Simulation summary

Task: estimate the r2SCAN+rVV10 result for KMo3S3 (P63/m).
Answer: net moment 0.00 μB/atom

Task: estimate the r2SCAN result for HgSiN2 (Pna2_1, No. 33).
Answer: density 8.71 g/cm³, energy above competing phases 414 meV/atom and cohesive energy 4.01 eV/atom

Q: What does HSE06 give for Bi3AsTe3S3 (P1, No. 1) (remark: without spin-orbit coupling)?
A: The computed band gap is 0.79 eV.

Task: estimate the r2SCAN+rVV10, without spin-orbit coupling, at 300 K result for Cd4ZnSe5 (R3m, No. 160).
Answer: density-of-states mass of the electrons 0.10 mₑ and density-of-states mass of the holes 1.61 mₑ

Q: What does HSE06 give for wurtzite-stannite Cu2CdGeS4 (Pmn21)?
A: The computed least direct gap is 1.68 eV and the computed band gap with spin-orbit coupling is 1.67 eV.
Experimentally, Cu2CdGeS4 (Pmn21) has a band gap of 2.05 eV (orthorhombic).

Q: What does r2SCAN give for reidite (ZrSiO4) (I41/a)?
A: The lattice thermal conductivity in its best direction at 300 K by the Boltzmann equation in r2SCAN is 18.24 W/(m K) and the rise in the lattice thermal conductivity in r2SCAN at 300 K with one isotope of each element is 1.9 %.

Q: What does HSE06 give for DyHCl2 (P2_1/m, No. 11) (remark: 4f levels left out)?
A: The computed least direct gap is 4.46 eV and the computed band gap with spin-orbit coupling is 4.32 eV.

Q: What does PBEsol give for a (1 0 1) slab of Y3NiGe2 (Pnma, No. 62) (non-spin-polarized)?
A: The work function is 2.98 eV.

Q: What does r2SCAN give for lanthanum zirconium oxide (La2Zr2O7) (C2/m, No. 12)?
A: The energy of formation is -3.65 eV/atom.
In the lab, La2Zr2O7 (Fd-3m) shows a formation enthalpy of -3.865 eV/atom (powder, 298 K, high-temperature oxide melt drop solution calorimetry).

Q: What does r2SCAN+rVV10, harmonic give for Ba2ThSe4 (Pbam, No. 55)?
A: The lowest phonon among the waves that double the cell (negative if imaginary) by r2SCAN is 24 cm⁻¹, the highest phonon at Γ without the LO shift by r2SCAN is 198 cm⁻¹, the lowest optical phonon at Γ (negative if imaginary) by r2SCAN is 41 cm⁻¹, the mean phonon frequency by r2SCAN is 110 cm⁻¹, the zero-point energy by r2SCAN is 20.4 meV per atom and the ratio of the lowest phonon gap's upper edge to its lower by r2SCAN with dispersion forces (1 if there is no gap) is 1.

Task: estimate the r2SCAN result for a (1 2 1) slab of HfZr7 (Immm, No. 71).
Answer: surface energy 1.75 J/m2

Q: What does r2SCAN+rVV10 give for Y10Ga3Te3 (P-62m, No. 189)?
A: The energy of formation is -0.91 eV/atom.